Computed values

According to DD-r2SCANH, BaO3 (space group Aea2, orthorhombic) has a calculated VBM–CBM gap of 6.2 eV.
According to PBEsol+D3, ZnIn2SnO6 (space group R3, rhombohedral) (under uniaxial strain of -2.4% in the [0001] direction) has a total energy per atom referenced to zero strain of 3.341 meV atom⁻¹ and a stress along the uniaxial loading direction (positive for tension) of -3.674 GPa.
At the HSE06 level, Cd3PFI2 (space group Pm, monoclinic) shows a lowest zone-centre optic mode frequency (negative when imaginary) of -26.97 cm⁻¹.
At the PET-OMat-S (machine-learned potential) level, Ir3ZnGa2 (space group P4/mmm, tetragonal) shows a lowest zone-centre optic mode frequency (negative when imaginary) of 64.66 cm⁻¹.
At the r2SCAN level, ordered Cs1.5Rb0.5PdTe2 (space group C2, monoclinic) (under 4 GPa pressure) shows a lattice parameter a of 8.841 Å, a unit cell dimension b of 10.67 Å, a c-axis length of 7.959 Å, a theoretical density of 5.986 g/cm3, a nearest-neighbor distance averaged over all atoms of 3.027 Å and a shortest Pd nearest-neighbour distance of 2.626 Å.
At the r2SCAN+D3(BJ)-ATM+SOC level, Cs5HBr2F2 (space group C2/m, monoclinic) (remark: doubtful: it includes the strain energy of another functional's geometry) shows a ΔH_mix relative to Cs5HF4 (C2/m) and Cs5HBr4 (C2/m) of 39.08 meV atom⁻¹.
According to AM05, Au2TiF6 (space group P-31m, trigonal) has a mean atomic volume of 14 Å^3/atom.
According to PBEsol, CaCo2SiSb (space group I4mm, tetragonal) has a lowest zone-centre optic mode frequency (negative when imaginary) of 147.4 cm⁻¹.
At the WC level, ordered Mg0.75Cd0.25O (space group Pmmm, orthorhombic) (remark: doubtful: it includes the strain energy of another functional's geometry) shows a formation energy from the elements of -2.3 eV atom⁻¹.
At the HSE06 level, SrMo2Si2C (space group P4/mmm) (+2.4% shear strain between [100] and [001]) shows a calculated VBM–CBM gap of 0.0 eV.
According to MACE-MPA-0 (machine-learned potential), Ti4RhPd (space group P4/mmm, tetragonal) (remark: without LO-TO splitting) has a top zone-centre optical mode of 332 cm⁻¹.
According to MACE-MPA-0 (machine-learned potential), HfRh2Co (space group P4/mmm, tetragonal) has a lowest zone-centre optic mode frequency (negative when imaginary) of 103.4 cm⁻¹.
At the HSE06+D3 level, Ca2SCl2 (space group P-3m1) shows a lowest zone-centre optic mode frequency (negative when imaginary) of 90.12 cm⁻¹.
At the AM05 level, AlAgZn (space group P-6m2, hexagonal) shows a formation energy from the elements of 0.1 eV atom⁻¹.
According to LDA, BaS3 (space group P-421m, tetragonal) has a calculated VBM–CBM gap of 1.2 eV. As measured, BaS3 (P-421m) has a band gap of 2.51 eV (nanostructure, diffuse reflectance).
According to HISS+SOC, ordered Rb0.5K0.5SbF4 (space group C2, monoclinic) has a calculated VBM–CBM gap of 6.3 eV.
According to PBEsol, MgIn2ZrN4 (space group I-42m, tetragonal) has a formation energy from the elements of -0.6 eV atom⁻¹.
According to PBEsol, AlGa2N3 (space group Imm2, orthorhombic) has a mean atomic volume of 11 Å^3/atom.
At the SevenNet-l3i5 (machine-learned potential) level, Ca2ZnNi2 (space group Immm, orthorhombic) (-0.8% biaxial strain parallel to (100)) (remark: without LO-TO splitting) shows a top zone-centre optical mode of 213 cm⁻¹.
At the mBEEF level, ordered NaLiCdSe1.5S0.5 (space group C2, monoclinic) (remark: doubtful: it includes the strain energy of another functional's geometry) shows a formation energy from the elements of -1.0 eV atom⁻¹.
At the r2SCAN level, Mo2GaC MAX phase (space group P63/mmc, hexagonal) (+2% biaxial strain parallel to (0001)) shows a near-Fermi-level density of states (DOS, window half-width ≈ 0.2 eV) of 0.541 states/eV per atom, a total energy per atom referenced to zero strain of 6.764 meV atom⁻¹ and an average of the two in-plane principal stresses (tension taken as positive) of 4.049 GPa.
At the HSE06 level, ScCo3B2 (space group P6/mmm, hexagonal) (under uniaxial strain of +1% in the [11-20] direction) shows a lowest zone-centre optic mode frequency (negative when imaginary) of 147.0 cm⁻¹.
According to PBEsol, W2SiGe3 (space group Amm2) has an electrical resistivity at 300 K of 29 μΩ cm.
According to SevenNet-l3i5 (machine-learned potential), W2VMoC4 (space group R3m, rhombohedral) has a mean atomic volume of 10 Å^3/atom.
According to N12, Y2ZrIr3 (space group P-3m1, trigonal) has a mean atomic volume of 19 Å^3/atom.
At the r2SCAN level, Au4Ca4BiSb3 (space group P-43m, cubic) shows a mean atomic volume of 26 Å^3/atom.
According to SCAN, MoRh2 (space group Cmcm, orthorhombic) (in the MoPd2 lattice) has a near-Fermi-level density of states (DOS, window half-width ≈ 0.2 eV) of 0.886 states/eV per atom.
According to r2SCAN, ordered Cu5Sn0.5Ge0.5 (space group C2/m, monoclinic) (under 1.5 GPa pressure) (remark: without LO-TO splitting) has a top zone-centre optical mode of 245 cm⁻¹.
According to PBEsol, ordered Mg0.5Zn0.5GeAs2 (space group Pc, monoclinic) has a mean atomic volume of 24 Å^3/atom.
According to PBEsol, MgZn5S3Se3 (space group P3m1, trigonal) has a B0 of 67 GPa.
According to PET-MAD-S 1.6 (machine-learned potential), ordered Ge0.8Sn0.2S0.2Se0.8 (space group R3m, rhombohedral) (remark: doubtful: it relaxed to a cell whose proportions differ from the given one's by over 8%; without LO-TO splitting) has a top zone-centre optical mode of 263 cm⁻¹.
According to rVV10, ordered AuBr0.5I0.5 (space group P-421m, tetragonal) (under uniaxial strain of +1% in the [110] direction) (remark: without LO-TO splitting) has a top zone-centre optical mode of 213 cm⁻¹.